First-principles data

ordered Sn0.25Ge0.375Si0.375 in Pm, monoclinic; DFT (r2SCAN); minimum distance from Sn to its nearest neighbors 2.540 Å; longest Sn–neighbour distance in the first coordination sphere 2.636 Å
MoReSe4, free-standing 2D crystal, uniaxial ΔL/L_0 = -1.6% along the in-plane direction orthogonal to a shortest lattice vector; DFT (LDA); DOS within ~0.2 eV of E_F 0.489 states/eV per atom
Li2O in Fm-3m, +3.6% biaxial strain in the (110) plane; WC; average volume per atom 9 Å3/atom [measured: unstrained Li2O (Fm-3m): volume 8.26 Å³/atom (diffraction)]
BaCaTi2O6 in P4/mmm, tetragonal; DFT (PBE); lattice constant a 3.954 Å; lattice parameter c 7.893 Å; density 4.968 g/cm³; mean nearest-neighbour (NN) spacing 2.119 Å; minimum distance from Ti to its nearest neighbors 1.909 Å; longest Ti–neighbour distance in the first coordination sphere 2.038 Å